Compound, Symmetry, Functional, Remark, Result, experiment
ordered Si₀.₅Ge₀.₅, P3m1, Tersoff (force field), -, elastic constant C44 50.13 GPa, -
Al₂NP, P3m1, LDA, -, elastic constant C44 54.28 GPa, -
AlFeBi₂O₆, R3, PBEsol, -, elastic constant C44 49.33 GPa; largest spin moment on one atom 3.950 μB; Poisson's ratio (Hill average) 0.309; longitudinal speed of sound in a polycrystal 4.867 km/s; transverse speed of sound in a polycrystal 2.560 km/s; elastic Debye temperature 375.2 K, -
ordered In₀.₅Ga₀.₅Sb, R-3m, PET-MAD-S 1.6 (machine-learned potential), -, elastic constant C44 40.93 GPa; Poisson's ratio (Hill average) 0.312; longitudinal speed of sound in a polycrystal 3.490 km/s; transverse speed of sound in a polycrystal 1.823 km/s; elastic Debye temperature 205.6 K, -
ZrCdAu₆Se₆, R3, PET-MAD-S 1.6 (machine-learned potential), -, elastic constant C44 18.90 GPa; Poisson's ratio (Hill average) 0.290; longitudinal speed of sound in a polycrystal 2.415 km/s; transverse speed of sound in a polycrystal 1.314 km/s; elastic Debye temperature 148.5 K, -
Sc2BiAlO6, R3, MACE-MPA-0+D3(BJ) (machine-learned potential), -, elastic constant C44 63.08 GPa; Poisson's ratio (Hill average) 0.327; longitudinal speed of sound in a polycrystal 6.457 km/s; transverse speed of sound in a polycrystal 3.272 km/s; elastic Debye temperature 476.8 K, -
ZnSrO₂, P4/mmm, PBE, -, elastic constant C44 60.08 GPa; Poisson's ratio (Hill average) 0.253; longitudinal speed of sound in a polycrystal 5.958 km/s; transverse speed of sound in a polycrystal 3.427 km/s; elastic Debye temperature 466.0 K, -
SnGeSi₄, P3m1, MACE-MPA-0 (machine-learned potential), -, elastic constant C44 31.15 GPa; Poisson's ratio (Hill average) 0.298; Vickers hardness (empirical estimate) 5.271 GPa; longitudinal speed of sound in a polycrystal 5.795 km/s; transverse speed of sound in a polycrystal 3.106 km/s; elastic Debye temperature 361.9 K, -
ordered Zn₀.₅Hg₀.₅S, P3m1, PET-OMat-S (machine-learned potential), -, elastic constant C44 22.30 GPa; Poisson's ratio (Hill average) 0.321; longitudinal speed of sound in a polycrystal 3.903 km/s; transverse speed of sound in a polycrystal 2.003 km/s; elastic Debye temperature 233.5 K, -
CuPt₂LiO₆, R32, MACE-MPA-0 (machine-learned potential), -, elastic constant C44 62.54 GPa; Poisson's ratio (Hill average) 0.364; longitudinal speed of sound in a polycrystal 5.036 km/s; transverse speed of sound in a polycrystal 2.330 km/s; elastic Debye temperature 356.5 K, -
ordered Sn₀.₇₅Si₀.₂₅, P-4m2, PBEsol, -, elastic constant C44 33.07 GPa, -
Zn2GaAl3O8, R-3m, MACE-MPA-0 (machine-learned potential), -, elastic constant C44 76.59 GPa; Poisson's ratio (Hill average) 0.289; longitudinal speed of sound in a polycrystal 7.935 km/s; transverse speed of sound in a polycrystal 4.322 km/s; elastic Debye temperature 665.5 K, -
Hg₃S₂Se, P3m1, PBE, doubtful, elastic constant C44 12.73 GPa; Poisson's ratio (Hill average) 0.365; longitudinal speed of sound in a polycrystal 2.996 km/s; transverse speed of sound in a polycrystal 1.382 km/s; elastic Debye temperature 152.4 K, -
InGa4Sb5, I-4, PBEsol, -, elastic constant C44 35.64 GPa; Poisson's ratio (Hill average) 0.260; Vickers hardness (empirical estimate) 4.241 GPa; longitudinal speed of sound in a polycrystal 3.934 km/s; transverse speed of sound in a polycrystal 2.239 km/s; elastic Debye temperature 239.2 K, -
GaYGe, P-62m, PET-OMAD-S (machine-learned potential), -, elastic constant C44 37.78 GPa, -
ZnPbSeTe, R3m, SevenNet-0 (machine-learned potential), doubtful: the cell is unstable against strain in DFT, elastic constant C44 3.50 GPa; Poisson's ratio (Hill average) 0.408; longitudinal speed of sound in a polycrystal 2.647 km/s; transverse speed of sound in a polycrystal 1.044 km/s; elastic Debye temperature 108.6 K, -
NbAs2, I4/mmm, MACE-MPA-0 (machine-learned potential), -, elastic constant C44 72.09 GPa; Poisson's ratio (Hill average) 0.279; longitudinal speed of sound in a polycrystal 6.037 km/s; transverse speed of sound in a polycrystal 3.344 km/s; elastic Debye temperature 431.9 K, -
Hg₄SSeTe₂, P3m1, PBE, -, elastic constant C44 10.91 GPa; Poisson's ratio (Hill average) 0.355; longitudinal speed of sound in a polycrystal 2.715 km/s; transverse speed of sound in a polycrystal 1.287 km/s; elastic Debye temperature 134.6 K, -
CaCdPF, P4/nmm, PET-MAD-S 1.6 (machine-learned potential), -, elastic constant C44 16.21 GPa; Poisson's ratio (Hill average) 0.339; longitudinal speed of sound in a polycrystal 4.485 km/s; transverse speed of sound in a polycrystal 2.212 km/s; elastic Debye temperature 279.4 K, -
NiCoRu₂Si₈, R3m, MACE-MPA-0 (machine-learned potential), -, elastic constant C44 38.51 GPa, -
PbScLa, I4/mmm, PET-OMAD-S (machine-learned potential), -, elastic constant C44 8.15 GPa, -
InN, -, LDA, doubtful, elastic constant C44 48.98 GPa; Poisson's ratio (Hill average) 0.334; Vickers hardness (empirical estimate) 8.300 GPa; longitudinal speed of sound in a polycrystal 5.555 km/s; transverse speed of sound in a polycrystal 2.775 km/s; elastic Debye temperature 375.9 K, "Knoop hardness 1140 kgf/mm², or 11.18 GPa (wurtzite), Debye temperature 660 K (298 K); InN (P63mc): C44 55 GPa (film, grazing-incidence inelastic x-ray scattering)"
AlScYN₃, P3m1, PET-OMat-S+D3(BJ) (machine-learned potential), -, elastic constant C44 123.7 GPa, -
AlFeLa₂O₆, P4/mmm, MACE-MPA-0 (machine-learned potential), -, elastic constant C44 107.1 GPa; Poisson's ratio (Hill average) 0.258; longitudinal speed of sound in a polycrystal 6.970 km/s; transverse speed of sound in a polycrystal 3.983 km/s; elastic Debye temperature 581.0 K, -